DFT-PBEsol gives tetragonal ordered Ba0.5Sr0.5Hf0.5Ti0.5O3 (space group P42/mmc, no. 131) a bulk modulus B of 176 GPa.

DFT-PBEsol gives monoclinic CoPt3Si4 (space group Pm, no. 6) (remark: doubtful: it includes the strain energy of another functional's geometry) a ΔE_f of -0.71 eV per atom.

DFT-HSE06 gives rhombohedral Na6PBi (space group R-3m, no. 166) a calculated E_g (direct) of 0.507 eV.

rev-vdW-DF2 predicts that trigonal MgGa2H8 (space group P-3m1, no. 164) has a ΔE_f of 0.02 eV per atom.

DFT-PBEsol predicts that trigonal ordered Al0.5Ga1.5NP (space group P3m1, no. 156) (+2.4% biaxial strain in the (0001) plane) has an a of 3.585 Å, a c-axis length of 11.53 Å, a density ρ of 4.221 g cm⁻³, a mean NN distance of 2.065 Å, a shortest Ga–X distance (X in the first shell) of 1.952 Å and a longest Ga–X distance (X = first-shell neighbor) of 2.353 Å.

DFT-PBE predicts that tetragonal ordered HgTe0.5S0.5 (space group P4/mmm, no. 123) (at 1 GPa) has a density of states within about 0.2 eV of the Fermi energy of 0.487 states/eV per atom and a Fermi-surface average of v_F of 6.446 10⁵ m/s.

DFT (LDA) gives monoclinic FeCr2Se4 (space group C2/m, no. 12) (+3% biaxial strain in the (010) plane, other dimensions held) a density of states within about 0.2 eV of the Fermi energy of 1.007 states/eV per atom, a strain energy of 23.82 meV/atom and an average in-plane normal stress (+ tensile, − compressive) of 7.649 GPa.

DFT-PBE gives LiGaVS4 (space group Imma) (+3% biaxial strain in the (100) plane) a magnetic moment of 0.16 Bohr magnetons per atom.

DFT (LDA) predicts that trigonal Co2NiGe6 (space group P-3m1, no. 164) (at 6 GPa) has an a of 3.892 Å, a c-axis length of 9.458 Å, a density ρ of 8.194 g cm⁻³, a mean NN distance of 2.355 Å, a shortest Ni–X distance (X in the first shell) of 2.387 Å and a longest Ni–X distance (X = first-shell neighbor) of 2.417 Å.

DFT-PBEsol predicts that monoclinic ordered Ge0.5Si0.5O2 (space group Cc, no. 9) (-1% biaxial strain in the (100) plane) has a calculated band gap of 4.40 eV.

MACE-MPA-0+D3(BJ) (machine-learned potential) predicts that cubic Sr2HfPbO6 (space group Fm-3m, no. 225) has a bulk modulus B of 147 GPa.

DFT-PBEsol gives rhombohedral V3MoO6 (space group R3, no. 146) (+2.4% biaxial strain in the (0001) plane) (remark: doubtful: it relaxed to a cell whose proportions differ from the given one's by over 8%) a magnetic moment of 0.31 Bohr magnetons per atom.

DFT-r2SCAN predicts that HfTaAlC (space group P-3m1) (P-3m1 order with 17% unlike pairs) has a density ρ of 10.82 g cm⁻³, a mean NN distance of 2.375 Å, an a of 3.156 Å and a c-axis length of 28.36 Å.

DFT-PBE gives rhombohedral barium titanate (space group R3m, no. 160) an effective mass of electrons of 1.04 m0. Measurements on BaTiO3 (phase not stated) find an electron mass of 10 m_e (smallest effective mass, slightly oxygen-deficient).

SevenNet-l3i5 (machine-learned potential) predicts that orthorhombic ordered Ba0.5Sr0.5RuO3 (space group Imm2, no. 44) (remark: without LO-TO splitting) has a highest phonon wavenumber at q = 0 (without LO–TO splitting) of 542 cm^-1.

LAK predicts that Pb2SSe (space group R-3m) (at 4.5 GPa) has a V/N of 27.5 Å³ per atom.

DFT-PBE gives a sheet of ZrPtS4 (+2% uniaxial strain in its plane, at right angles to a shortest lattice vector) an E_vac − E_CBM of 5.31 eV.

SevenNet-0 (machine-learned potential) gives orthorhombic PdNi6AuIn4 (space group Pmm2, no. 25) (-0.8% biaxial strain in the (001) plane) a V/N of 16.6 Å³ per atom.

DFT-PBEsol gives orthorhombic La2Ag3Cu3Al4 (space group Amm2, no. 38) a density of states within about 0.4 eV of the Fermi energy of 0.457 states/eV per atom.

DFT-PBE predicts that HfO2 (space group Pca21) has a V/N of 11.3 Å³ per atom. As measured, HfO2 (P21/c) has a volume of 11.53 Å³/atom (diffraction).

DFT-PBEsol predicts that cubic Al3Te4 (space group Fd-3m, no. 227) (on the lattice of In3Te4) has a calculated band gap of 0.00 eV.

DFT-HSE06 predicts that trigonal ordered Ga0.5Al0.5N (space group P3m1, no. 156) (+1% biaxial strain in the (0001) plane, other dimensions held) has a calculated band gap of 3.99 eV.

DFT-PBEsol predicts that orthorhombic CoNiGeSi (space group Pmm2, no. 25) (-3% biaxial strain in the (100) plane, other dimensions held) has a calculated band gap of 0.00 eV.

DFT-PBEsol gives monoclinic Ga6AsSb5 (space group Cm, no. 8) (-0.5% biaxial strain in the (001) plane) a strain energy of 0.580 meV/atom and an average in-plane normal stress (+ tensile, − compressive) of -0.588 GPa.